Calculated properties

HSE06 predicts that Tl3InO6 [R-3] has a calculated least direct gap of 0.89 eV, a calculated band gap with spin-orbit coupling of 0.85 eV, a density of 9.60 g/cm³ and an energy above competing phases of 20 meV/atom.

HSE06 gives monoclinic LaBi6RuO32N8 [Cm] a calculated least direct gap of 2.53 eV.

HSE06 predicts that trigonal scandium gallium sulfide ScGaS3 [P31c] has a calculated least direct gap of 2.26 eV.

Experiment gives SrZnO2 (Pnma) a band gap of 3.95 eV (nanostructure, optical absorption edge). HSE06 gives orthorhombic SrZnO2 (strontium zincate) [Pnma] a calculated least direct gap of 3.85 eV, a calculated band gap with spin-orbit coupling of 3.85 eV, a density of 5.57 g/cm³ and an energy above competing phases of 0 meV/atom.

In the lab, SiO2 (P42/mnm) shows an optical gap of 8.75 eV (single crystal, 290 K, optical absorption threshold). HSE06 predicts that monoclinic SiO2 (silicon dioxide) [C2/m] has a calculated least direct gap of 7.65 eV.

HSE06 predicts that orthorhombic InRbAsTe [Cmcm] has a calculated least direct gap of 1.63 eV.

HSE06 predicts that hexagonal potassium tin phosphide KSnP [P63mc] has a calculated least direct gap of 1.43 eV and a calculated band gap with spin-orbit coupling of 1.41 eV.

PBEsol predicts that rhombohedral lanthanum molybdenum nitride LaMoN3 [R3c] has a calculated least direct gap of 1.27 eV.

In experiments on Mg2SnO4 (Fd-3m), the density is 4.74 g/cm³. HSE06 predicts that normal spinel magnesium orthostannate [Fd-3m] has a calculated least direct gap of 3.83 eV and a density of 4.89 g/cm³.

HSE06 predicts that YAuO2 [P63/mmc] has a calculated least direct gap of 3.65 eV.

HSE06 predicts that orthorhombic RbY3C5N10 [Pnna] has a calculated least direct gap of 4.93 eV.

HSE06 predicts that tetragonal bismuth vanadium oxide Bi2VO5 [I4mm] has a calculated least direct gap of 3.06 eV.

HSE06 predicts that triclinic Te3S2O15 [P-1] has a calculated least direct gap of 2.04 eV.

r2SCAN+U gives rhombohedral chromium oxide Cr5O12 [R-3] a calculated least direct gap of 1.94 eV.

HSE06 gives rhombohedral magnesium tantalum nitride Mg3Ta3N7 [R3] a calculated least direct gap of 2.98 eV, a density of 8.22 g/cm³ and an energy above competing phases of 58 meV/atom.

HSE06 predicts that monoclinic GaCsTeS [Cc] has a calculated least direct gap of 3.37 eV and a calculated band gap with spin-orbit coupling of 3.03 eV.

HSE06 predicts that hexagonal AlSe (aluminium monoselenide) [P63/mmc] has a calculated least direct gap of 2.96 eV and a calculated band gap with spin-orbit coupling of 1.79 eV.

HSE06 predicts that monoclinic Ga2Mg3BaGe2O10Cl2 [C2] has a calculated least direct gap of 5.62 eV and a density of 4.31 g/cm³.

r2SCAN gives triclinic Si4O13P2 [P1] a calculated least direct gap of 6.32 eV.

HSE06 gives trigonal TiLaSbO6 [P312] a calculated least direct gap of 4.88 eV, a density of 5.51 g/cm³ and an energy above competing phases of -13 meV/atom.

HSE06 predicts that cubic potassium bismuth sulfide K3BiS3 [P213] has a calculated least direct gap of 3.43 eV and a calculated band gap with spin-orbit coupling of 3.05 eV.

r2SCAN+U predicts that RbBaBiF6 [P3] has a calculated least direct gap of 6.00 eV.

r2SCANh predicts that cubic calcium yttrium oxide CaY2O4 [Fd-3m] has a calculated least direct gap of 5.77 eV, a density of 4.25 g/cm³ and an energy above competing phases of 58 meV/atom.

Measurements on Be2SiO4 (R-3) find a band gap of 8.5 eV (single crystal, 300 K, estimate from VUV reflection and luminescence excitation spectra). r2SCAN gives phenakite (beryllium orthosilicate) a calculated least direct gap of 6.74 eV.

HSE06 predicts that tetragonal InBa2Sb2F [P42/mcm] has a calculated least direct gap of 1.62 eV and a calculated band gap with spin-orbit coupling of 1.28 eV.

HSE06 predicts that monoclinic CdLi6Ge3Te2Se4S4 [Pc] has a calculated least direct gap of 2.85 eV and a calculated band gap with spin-orbit coupling of 2.73 eV.

HSE06 gives Tl2Pb4La4Ti5O21 [P4/m] a calculated least direct gap of 2.52 eV.

HSE06 gives tetragonal indium aluminum fluoride InAlF4 [P4/mbm] a calculated least direct gap of 4.13 eV, a calculated band gap with spin-orbit coupling of 3.74 eV, a density of 4.25 g/cm³ and an energy above competing phases of 44 meV/atom.

r2SCAN predicts that monoclinic barium lanthanum titanium nitride BaLaTiN3 [P21/c] has a calculated least direct gap of 2.37 eV.

HSE06 gives orthorhombic NaOH·H2O [Pbca] a calculated least direct gap of 6.28 eV.

r2SCAN gives hexagonal Sr2LiSiB3O9 [P63/m] a calculated least direct gap of 5.95 eV.

HSE06 gives In6W4Se17 [P3] a calculated least direct gap of 1.44 eV and a calculated band gap with spin-orbit coupling of 1.18 eV.